DFT results

Ti4Sb2AsP (space group P-3m1); DFT (r2SCAN); formation energy: -0.93 eV per atom
hexagonal Nb$_{2}$MnAl$_{3}$ (space group No. 194); DFT (r2SCAN); states at the Fermi level per eV per atom of its element (Nb 4d): 0.78; states at the Fermi level per eV per atom of its element (Mn 3d): 0.83; states at the Fermi level per eV per atom of its element (Al 3p): 0.14
triclinic NaLuP$_{2}$S$_{6}$ (space group No. 2); DFT (r2SCAN); volume: 22.3 Å³ per atom; vs expt.: volume = 21.83 Å³/atom (298 K, diffraction)
C26H26Br2CuN6O2S2 (space group P-1); r2SCAN+rVV10; mean Bader charge (Br): -0.72 e
Ba2ScZrO6 (space group Fm-3m); hybrid DFT (HSE06); theoretical band gap: 0.00 eV
orthorhombic Y$_{2}$Fe$_{3}$Rh$_{2}$B$_{4}$ (space group No. 69); DFT (r2SCAN); volume: 12.3 Å³ per atom
Nb2AuAl (space group I4/mmm); DFT (r2SCAN); field gradient Vzz (Nb): 1.08 ×10²¹ V/m²; field gradient's asymmetry (Nb): 0.00; quadrupole coupling size (Nb): 8.36 MHz; highest NQR line (Nb): 1.39 MHz; field gradient Vzz (Al): -2.64 ×10²¹ V/m²; field gradient's asymmetry (Al): 0.00
tetragonal FeRh$_{2}$Ir$_{9}$ (space group No. 123); DFT (r2SCAN); mean Bader basin volume (Fe): 9.0 Å³; mean Bader basin volume (Rh): 12.6 Å³; mean Bader basin volume (Ir): 14.8 Å³
cubic La$_{4}$PS$_{3}$ (space group No. 221); r2SCAN+rVV10 (remark: metallic, and in good metals electrons carry most of the heat); bulk over shear modulus: 1.81; longitudinal sound speed: 5.20 km/s; transverse sound speed: 2.93 km/s; mean sound speed: 3.26 km/s; Debye temperature: 329 K; minimum lattice thermal conductivity: 0.70 W/(m K)
monoclinic Ti$_{2}$TaVC$_{4}$ (space group No. 10); DFT (r2SCAN); bulk modulus: 285 GPa
monoclinic Zr$_{2}$Te$_{3}$ (space group No. 15); r2SCAN+rVV10; permittivity at 633 nm (ε1): 5.4; permittivity at 633 nm (ε2): 9.3
monoclinic TlLaP$_{2}$S$_{6}$ (space group No. 14); r2SCAN+rVV10; mean Bader basin volume (Tl): 29.7 Å³; mean Bader basin volume (La): 20.9 Å³; mean Bader basin volume (P): 10.6 Å³; mean Bader basin volume (S): 28.1 Å³
Cs5Br4F (space group I4); r2SCAN+rVV10; electron effective mass: 0.40 electron masses
monoclinic Sr$_{2}$Ti$_{6}$O$_{13}$ (space group No. 12); r2SCAN+U; electron mass (along b): 5.4 m_e; electron mass (along a): 6.3 m_e; electron mass (normal to the ab plane): 20 m_e
orthorhombic Ca$_{2}$Zn$_{2}$Al (space group No. 71); DFT (r2SCAN); interband ε2 (3 eV): 6.3; interband ε2 (5 eV): 5.3
triclinic C$_{13}$H$_{16}$N$_{2}$O$_{2}$S (space group No. 2); r2SCAN+rVV10; elastic constant (C11): 17.2 GPa; elastic constant (C12): 6.3 GPa; elastic constant (C13): 17.6 GPa; elastic constant (C22): 21.3 GPa; elastic constant (C23): 10.5 GPa; elastic constant (C33): 50.0 GPa